Calculated properties

LiMgAuSn (space group F-43m), on the lattice of LiMgPdSn
functional: PBE
remark: without LO-TO splitting
top optical phonon: 346 cm-1

In2NiSn (space group P3m1)
functional: PBE
density of states within about 0.2 eV of the Fermi level: 0.532 states/eV per atom

hcp Sc (space group P63/mmc), at 3 GPa
functional: r²SCAN
volume: 23.7 Å³/atom
lab value: Sc (P63/mmc) at ambient pressure: volume 25.00 Å³/atom (diffraction)

Ca3Co8Sb4 (space group Fm-3m)
functional: PBE
volume: 17.0 Å³/atom